Simulation summary

Calculations on a neutral S-site vacancy (site 2 of 6) in ordered SnS1.2Se0.8 (P3m1, trigonal) (45-site supercell) with r2SCAN meta-GGA yield a theoretical widest gap near the Fermi level of 0.809 eV and a theoretical gap between filled and empty levels of 0.809 eV. When undoped SnS1.2Se0.8 (alloy, P-3m1) is measured, the optical gap is 1.71 eV (300 K, piezoreflectance).